crystal & space group & case & functional & remark & result & lab value \\
\hline
Sn$_{2}$CdZnCu$_{4}$S$_{8}$ & C2, no. 5 & (001) biaxial strain, ε = +1% & hybrid DFT (HSE06) & - & theoretical smallest direct gap 1.346 eV; energy relative to the unstrained cell 1.480 meV/atom; mean in-plane stress, positive in tension 1.227 GPa & - \\
C12H18Cd2Cl4N6Te2 & P-1 & - & PET-OMAD-S+D3(BJ) (machine-learned potential) & - & lowest optical phonon at the zone centre (negative if imaginary) -121.7 cm⁻¹ & - \\
rock-salt CdO & - & ε$_{biax}$ = +2% in the (001) plane, all other strains zero & v2-sregTM & - & density of states within about 0.2 eV of the Fermi level 0.211 states/eV per atom; mean Fermi velocity 2.071 10⁵ m/s & - \\
ReNb2WSe8 & Pmm2 & - & r2SCAN+D3(BJ) & - & density of states within about 0.4 eV of the Fermi level 0.261 states/eV per atom & - \\
M'-type TaLuO$_{4}$ & - & - & DFT (r2SCAN) & - & mean distance from the Lu site to its 6 nearest neighbours 2.278 Å & - \\
C$_{2}$H$_{7}$N$_{3}$Se$_{2}$ & P-1, no. 2 & - & DFT (LDA) & - & theoretical smallest direct gap 1.030 eV & - \\
C$_{44}$H$_{34}$N$_{2}$Se$_{6}$ & P-1, no. 2 & - & rVV10 & - & theoretical band gap 0.0 eV & - \\
MnTiO$_{4}$ & P2$_{1}$/c, no. 14 & (001) biaxial strain, ε = -1% & SevenNet-0 (machine-learned potential) & - & volume 10 Å³/atom & - \\
Zr$_{3}$Pb$_{2}$O$_{8}$ & C2/m, no. 12 & - & DFT (PBEsol) & - & volume 16 Å³/atom & - \\
Al$_{4}$CuNb$_{5}$ & P4/mmm, no. 123 & (110) biaxial strain, ε = +0.8% & DFT (r2SCAN) & - & volume 16 Å³/atom & - \\
L10 AlMn & - & - & DFT (PBEsol) & - & longitudinal speed of sound in a polycrystal 7.045 km/s; transverse speed of sound in a polycrystal 4.084 km/s; elastic Debye temperature 577.4 K & - \\
GaNiAgSc & P-3m1, no. 164 & - & DFT (LDA) & - & density of states within about 0.2 eV of the Fermi level 0.543 states/eV per atom & - \\
Mo$_{2}$ZnMgO$_{8}$ & P2, no. 3 & shear strain of +0.75% between the [010] and [001] directions & DFT (r2SCAN) & - & theoretical smallest direct gap 2.743 eV & - \\
CuBC4N4 & P-43m & +2% biaxial strain in the (110) plane & B3LYP & doubtful: the step to a band edge, which was taken from another method's bands, may not hold here & theoretical band gap 5.1 eV & - \\
Pt$_{7}$Co$_{2}$ & Fmmm, no. 69 & - & DFT (r2SCAN) & - & density of states within about 0.2 eV of the Fermi level 0.787 states/eV per atom; spin polarisation near the Fermi level -27.22 %; shear modulus (Hill average) 92.25 GPa; Young's modulus (Hill average) 245.6 GPa; largest spin moment on one atom 2.307 μB; Poisson's ratio (Hill average) 0.331 & - \\
Cd$_{2}$RbCsSbP & P-3m1, no. 164 & at the lattice parameters of CsRbZn$_{2}$SbP & PET-OMat-S (machine-learned potential) & - & shear modulus (Hill average) 13.76 GPa; Young's modulus (Hill average) 36.58 GPa; elastic constant C11 66.03 GPa; elastic constant C12 33.13 GPa; elastic constant C13 22.88 GPa; elastic constant C33 43.15 GPa & - \\
In3Al2P3As2 & R3m & - & GFN1-xTB (tight binding) & - & volume 24 Å³/atom & - \\
Ag$_{6}$SbPS$_{6}$ & R3, no. 146 & - & PBEsol+D3(BJ) & - & theoretical smallest direct gap 0.881 eV & - \\
Mn$_{5}$B$_{2}$ & C2/c, no. 15 & - & hybrid DFT (HSE06) & - & theoretical band gap 0.0 eV & - \\
SnAg$_{2}$MgSe$_{4}$ & I-42m, no. 121 & - & DFT (r2SCAN) & - & volume 27 Å³/atom & - \\
TiNbMo3Al3 & Pmm2 & - & DFT (r2SCAN) & - & lattice constant a 3.382 Å; lattice constant b 4.276 Å; lattice constant c 8.695 Å; density 6.729 g/cm³; mean distance to the nearest neighbour 2.704 Å; shortest distance from Mo to its first shell of neighbours 2.670 Å & - \\
C$_{20}$H$_{12}$N$_{4}$NiS$_{8}$ & P-1, no. 2 & - & HSE06+D3(BJ) & - & net magnetic moment 0.0 μB/atom & - \\
VSe & P63/mmc & +2% biaxial strain in the (0001) plane & DFT (PBEsol) & not the ground state & net magnetic moment 1.0 μB/atom & - \\
AuAgMg$_{2}$S$_{4}$ & Cmmm, no. 65 & - & hybrid DFT (HSE06) & - & theoretical band gap 0.7 eV & - \\
Sn$_{2}$AgCa & P4/nmm, no. 129 & - & PET-MAD-S 1.6 (machine-learned potential) & - & volume 25 Å³/atom & - \\
scheelite WSrO$_{4}$ & - & uniaxial strain ε = -3% along [110] & hybrid DFT (HSE06) & - & volume 15 Å³/atom & - \\
C$_{8}$H$_{6}$Br$_{4}$ & P-1, no. 2 & at 8 GPa & PET-OMAD-S+D3(BJ) (machine-learned potential) & - & volume 10 Å³/atom & C8H6Br4 (P-1) at ambient pressure: volume = 14.70 Å³/atom (100 K, diffraction) \\
Cs$_{6}$TeSO$_{8}$F$_{2}$ & F-43m, no. 216 & - & DFT (r2SCAN) & doubtful & hole mass (harmonic mean over directions) 4.116 m_e & - \\
CuAgPO3 & Pc & - & hybrid DFT (HSE06) & - & theoretical band gap 2.3 eV & - \\
Li$_{6}$H$_{2}$ClF$_{3}$ & Cm, no. 8 & - & hybrid DFT (HSE06) & - & density 1.856 g/cm³; mean distance to the nearest neighbour 1.995 Å; lattice constant a 15.41 Å; lattice constant b 2.978 Å; lattice constant c 5.517 Å; β of the conventional cell 105.8 ° & - \\
Sn$_{2}$Mn$_{2}$Y & I4/mmm, no. 139 & - & DFT (PBEsol) & not the ground state & formation energy -0.2 eV/atom & - \\
K$_{3}$BP$_{2}$ & C2/c, no. 15 & - & DFT (r2SCAN) & - & lattice constant a 9.336 Å; lattice constant b 8.864 Å; lattice constant c 9.019 Å; density 1.815 g/cm³; mean distance to the nearest neighbour 2.449 Å; β of the conventional cell 111.3 ° & a = 9.362, b = 8.894, c = 9.013 Å (on the paper's own axes); K3BP2 (monoclinic): density = 1.802 g/cm³ (single crystal, X-ray density) \\